DFT results

- RbAlI3 (space group P21/c): an optimally tuned hybrid with spin-orbit coupling calculated bandgap 4.96 eV
- GaAlSb2 (space group I-42d): HSE calculated bandgap 1.43 eV
- Na8TbPaMo8O32 (space group I-4): r²SCAN (remark: 4f levels left out) calculated bandgap 3.35 eV
- CdZn3Se4 (space group P-43m): r2SCANh calculated bandgap 2.16 eV [experimental value: CdZn3Se4 (alloy, F-43m): band gap = 2.46 eV (film, 15 K, photoluminescence)]
- lithium hexafluoroniobate (LiNbF6) (space group R-3): r2SCAN+rVV10 calculated bandgap 6.13 eV
- beta-sodium diuranate: HSE calculated bandgap 3.63 eV
- Pb16O15S (space group Cm): HSE06+D3 calculated bandgap 2.46 eV
- Sr24CeHf5O36 (space group P-3): r2SCAN0 calculated bandgap 5.74 eV